YNiSi3 (Cmmm): theory against experiment

Debye temperature: calculated: rev-vdW-DF2 557 K; vdW-DF3-opt2 559 K; revPBE 544 K; DFT-HSE06 586 K; r2SCAN+D4 581 K; vdW-DF-cx 567 K; DFT (LDA) 582 K; DFT-PBE 552 K; revPBE+D3 581 K; DFT-r2SCAN 577 K; DFT-PBEsol 571 K; r2SCAN+rVV10 580 K; PBE0 590 K; r2SCANh 590 K | experiment: 466 K (orthorhombic Cmmm, single crystal, calorimetric, thermal relaxation calorimetry)
Superconducting temperature: calculated: r2SCAN, by McMillan's formula 1.4 K; DFT-r2SCAN 1.3 K; r2SCAN, by Allen and Dynes formula 1.4 K | experiment: 1.36 K (by magnetisation, heat capacity and resistivity, on single crystals)
Electron-phonon coupling: calculated: DFT-r2SCAN 0.49 | experiment: 0.43 (orthorhombic Cmmm, single crystal, by McMillan's formula, specific heat and Tc)
Band gap: calculated: DFT-PBEsol 0.00 eV; DFT-PBE 0.00 eV; DFT-r2SCAN 0.00 eV; r2SCAN+rVV10 0.00 eV; LAK 0.00 eV | experiment: 0 eV (a metal, no gap)